In the lab, LaSn3 (Pm-3m) shows a formation enthalpy of -242.8 kJ/mol (powder, direct calorimetry). Within DFT (LDA), L12 LaSn3 (Pm-3m) is found to have a formation enthalpy of -0.65 eV/atom.
Within SevenNet-0 (machine-learned potential), PdHgO2 (No. 53) is found to have a formation enthalpy of -0.38 eV/atom.
NiPd (No. 12) was studied in optB88-vdW (remark: doubtful: it includes the strain energy of another functional's geometry), where its formation enthalpy equals 0.05 eV/atom.
ScIn3Cu4O8 (No. 12) was studied in MACE-MPA-0+D3(BJ) (machine-learned potential), where its formation enthalpy equals -1.57 eV/atom.
Within DFT (PBE), HfZrTi2O8 (Pmm2) (remark: doubtful: it includes the strain energy of another functional's geometry) is found to have a formation enthalpy of -3.16 eV/atom.
Within DFT (PBEsol), LuGe2TaO6 (No. 225) is found to have a formation enthalpy of -2.06 eV/atom.
As measured, LuN (Fm-3m) has a formation enthalpy of -339 kJ/mol (rock salt). LuN (Fm-3m) was studied in PET-OMat-S (machine-learned potential), where its formation enthalpy equals -1.94 eV/atom.
CSi3O8 (No. 5) was studied in DFT (PBEsol), where its formation enthalpy equals -2.37 eV/atom.
Within LAK, VTiHfN3 (No. 15) (remark: doubtful: it includes the strain energy of another functional's geometry) is found to have a formation enthalpy of -1.63 eV/atom.
When NiSi2 (Fm-3m) is measured, the formation enthalpy is -94.5 kJ/mol (298 K). Within AM05, CaF2-type nickel disilicide is found to have a formation enthalpy of -0.48 eV/atom.
Sn2LaKO6 (No. 121) was studied in SevenNet-0 (machine-learned potential), where its formation enthalpy equals -2.12 eV/atom.
Within PBE+U, V2NiSr3O9 (No. 164) is found to have a formation enthalpy of -2.70 eV/atom.